First-principles data

With SevenNet-l3i5 (machine-learned potential), we obtain for trigonal LiBS$_2$ (lithium metathioborate) (P3m1, no. 156) (-2% uniaxial strain along [0001]) a V/N of 14.8 Å3/atom. Calculations on monoclinic ZnV$_2$O$_6$ (zinc metavanadate) (C2, no. 5) (+2.4% biaxial strain in the (001) plane) with r2SCAN meta-GGA (remark: doubtful: this method may have relaxed the cell to another structure than the given one) yield an electron effective mass m* of 5.34 mₑ. With r2SCAN meta-GGA, we obtain for La2TiCoS6 (Fm-3m) a calculated energy gap of 0.00 eV. Calculations on trigonal Pt$_2$Al$_3$ (P$\bar{3}$m1, no. 164) with DFT (PBE) yield a lowest zone-center optical phonon frequency (negative if imaginary) of 103.8 cm^-1. Calculations on Ca2HfZrO6 (P4/mmm) with PW91 yield an electron effective mass m* of 0.52 mₑ. Calculations on trigonal BiSbCl$_3$I$_3$ (P3, no. 143) with MACE-MPA-0+D3(BJ) (machine-learned potential) yield a V/N of 37.5 Å3/atom. With WC, we obtain for cubic AuAg (Pm$\bar{3}$m, no. 221) a N(E) within ~0.2 eV of E$_F$ of 0.288 states/eV per atom and a total energy with respect to the CuPt structure type of 19.37 meV atom⁻¹. With vdW-DF, we obtain for trigonal RbCsGeF$_6$ (P3m1, no. 156) a calculated smallest direct gap of 5.301 eV. Calculations on corundum-type Mg$_4$Ta$_2$O$_9$ (+2.4% biaxial strain in the (11-20) plane, other dimensions held) with r2SCAN meta-GGA yield a calculated smallest direct gap of 4.760 eV. With HSE06@PBE, we obtain for MgSiO3 (Cm) (at 2.5 GPa) a calculated smallest direct gap of 3.845 eV. Experimentally, MgSiO3 (enstatite, Pbca) at ambient pressure has a band gap of 8.8 eV (300 K, normal-incidence specular reflectance). With LDA+U, we obtain for tetragonal Ba$_2$FeTaO$_6$ (barium iron tantalate) (P4/mmm, no. 123) (-4.5% uniaxial strain along [110]) (remark: not the ground state) a total magnetic moment per atom of 0.49 μB/atom. Calculations on AlB4N4P (R3m) with MACE-MPA-0 (machine-learned potential) yield an enthalpy of formation of -0.69 eV/atom. With DFT-LDA, we obtain for WMoB4 (P-3m1) (P-3m1 order with 0% unlike pairs) a calculated energy gap of 0.00 eV. With DFT (PBE), we obtain for hexagonal Nb$_5$N$_6$ (P6$_3$/mcm, no. 193) (-1.5% biaxial strain in the (10-10) plane) a N(E) within ~0.4 eV of E$_F$ of 0.286 states/eV per atom, a strain-induced change in total energy of 8.996 meV atom⁻¹ and an average in-plane stress (σ$_{xx}$ + σ$_{yy}$)/2 (tensile > 0) of -8.475 GPa. With MACE-MPA-0+D3(BJ) (machine-learned potential), we obtain for antiperovskite Ca$_3$SnO (Pm$\bar{3}$m, no. 221) (+0.75% biaxial strain in the (001) plane) a V/N of 22.5 Å3/atom. Experimentally, unstrained Ca3SnO (Pm-3m) has a volume of 22.59 Å³/atom (diffraction). With HSE06@PBE, we obtain for orthorhombic ordered Hf$_{0.5}$Zr$_{0.5}$O$_2$ (Cmmm, no. 65) a calculated smallest direct gap of 5.707 eV. With DFT (PBEsol), we obtain for triclinic Li$_2$BiSbF$_{12}$ (P$\bar{1}$, no. 2) a B$_0$ of 19 GPa. Calculations on antifluorite magnesium stannide (Fm$\bar{3}$m, no. 225) (+4.5% shear strain between [001] and [110]) with revPBE yield a N(E) within ~0.2 eV of E$_F$ of 0.097 states/eV per atom. With DFT (PBEsol), we obtain for rhombohedral ScIn$_2$AlO$_6$ (R3, no. 146) an electron effective mass m* of 0.33 mₑ. With DFT (PBEsol), we obtain for orthorhombic PdNi$_2$ (Immm, no. 71) (spins alternating (110) planes) (remark: doubtful) a N(E) within ~0.4 eV of E$_F$ of 2.073 states/eV per atom. With r2SCAN meta-GGA, we obtain for a 2D sheet of GeSe (germanium selenide) (+1.5% uniaxial strain along a shortest lattice vector) an IP of 4.44 eV. Calculations on trigonal ordered MoS$_{0.5}$Se$_{1.5}$ (P3m1, no. 156) with PBE+D3(BJ) yield an enthalpy of formation of -0.75 eV/atom. Calculations on rhombohedral NaLiNb$_2$O$_6$ (R3, no. 146) (at 2 GPa) with revPBE yield a calculated smallest direct gap of 3.264 eV. With DFT (PBEsol), we obtain for rhombohedral In$_4$NPSb$_2$ (R3m, no. 160) (at 1 GPa) a N(E) within ~0.2 eV of E$_F$ of 0.176 states/eV per atom.